CrPt [Pmma] was studied in GGA-PBEsol, where its magnetization M equals 0.00 μB per atom. Br₂CrF [Immm] was studied in HSE12, where its magnetization M equals 0.75 μB per atom. C₁₀H₈Br₂F₂Sb₂Ni [P1̄] (keeping the C₁₀H₈Br₂F₂Sb₂Pt lattice) was studied in LDA, where its magnetization M equals 0.00 μB per atom. Te₈TiV₃ [R3̄m] (magnetic moments in a 120° arrangement) was studied in r2SCAN+D3(BJ), where its magnetization M equals 0.00 μB per atom. Experiment gives CuFeO2 (delafossite, rhombohedral, R-3m) a saturation moment per atom of 1.25 μB (powder, in a saturating field, 8 K, pulsed-field magnetization). Within HSE, CuFeO2 [P63/mmc] (spins up-down-up-down) is found to have a magnetization M of 0.00 μB per atom. Within HSE, BrCoLaNb₂O₇ [P4/mmm] (biaxially strained by -1.5% in the (001) plane) is found to have a magnetization M of 0.25 μB per atom. Within r2SCAN+SOC, SmCo2P2 [I4/mmm] (+1.6% uniaxial strain along [001]) (remark: doubtful: the cells may be in different spin or electronic states, so their differences needn't come from the stated change) is found to have a magnetization M of 1.40 μB per atom. CuFeGa₂Rh₄ [P4/mmm] was studied in MGGAC, where its magnetization M equals 0.62 μB per atom.